Computed values

formula & space group & case & method & remark & result & lab value \\
\hline
MoCrO$_6$ & No. 38 & +1.5% (001) biaxial strain & r2SCAN meta-GGA & - & electron effective mass m* 0.90 mₑ & - \\
Mo$_4$SeTe$_7$ & No. 156 & - & rev-vdW-DF2 & - & computed E$_g$ 0.46 eV & - \\
HfTaN2 & P4/mmm & - & DFT (PBEsol) & - & DOS within ~0.2 eV of E$_F$ 0.385 states/eV per atom; Fermi-surface average of v$_F$ 9.414 10⁵ m/s & - \\
Sn$_5$Ge$_3$ & No. 8 & ordered Cm structure with 50% unlike-atom pairs & DFT (PBEsol) & - & formation enthalpy 0.07 eV per atom & - \\
KAl$_2$Ga & No. 216 & - & DFT (PBEsol) & - & Hill shear modulus 6.71 GPa; E$_{VRH}$ 19.03 GPa; second-order elastic constant C$_{11}$ 57.04 GPa; second-order elastic constant C$_{12}$ 29.67 GPa; second-order elastic constant C$_{44}$ 3.98 GPa; longitudinal acoustic velocity (polycrystalline average) 3.878 km s⁻¹ & - \\
PdCoSi$_4$ & No. 123 & - & DFT (PBEsol) & - & volume 14.0 Å3/atom & - \\
TiS & P63/mmc & +3% uniaxial strain along [11-20] & DFT (PBEsol) & - & E$_{strained}$ − E$_{unstrained}$ 5.695 meV/atom; uniaxial stress (+ tensile, − compressive) 4.744 GPa & - \\
Cr & Im-3m & - & DFT (PBE) & - & volume 11.6 Å3/atom & volume = 11.99 Å³/atom (diffraction) \\
In2GeSiO7 & Cm & - & DFT-LDA & - & electron effective mass m* 0.29 mₑ & - \\
ZrNiSi$_2$ & No. 31 & +1.5% biaxial strain in (100), no Poisson relaxation & DFT (PBEsol) & - & average nearest-neighbor distance 2.457 Å; min. Zr–1NN distance 2.729 Å; maximum distance from Zr to its first-shell neighbors 3.429 Å & - \\
Mg2Zn3S3Se2 & R3m & - & MACE-MPA-0+D3(BJ) (machine-learned potential) & - & volume 22.0 Å3/atom & - \\
P$_4$S$_3$Se$_3$ & No. 8 & - & r2SCAN meta-GGA & doubtful & DOS within ~0.2 eV of E$_F$ 0.072 states/eV per atom & - \\
LaYAl$_2$O$_6$ & No. 164 & at the lattice parameters of LaScAl$_2$O$_6$ & DFT (PBE) & - & direction-averaged hole mass m$_h$ (harmonic mean) 1.730 mₑ & - \\
Ga2NbSbO8 & Cm & - & MACE-MPA-0 (machine-learned potential) & without LO-TO splitting & ω$_{max}$(Γ) 882 cm⁻¹ & - \\
S & No. 152 & - & vdW-DF-cx & - & Hill shear modulus 9.41 GPa; E$_{VRH}$ 23.65 GPa; second-order elastic constant C$_{11}$ 14.06 GPa; second-order elastic constant C$_{12}$ 4.44 GPa; second-order elastic constant C$_{13}$ 12.95 GPa & S (Fddd): Young's modulus = 19.4 GPa; S (orthorhombic, Fddd): shear modulus = 5.3 GPa (single crystal, 298 K, isotropic aggregate value) \\
Ta$_4$BC & No. 97 & - & PET-OMAD-S (machine-learned potential) & - & formation enthalpy -0.38 eV per atom & - \\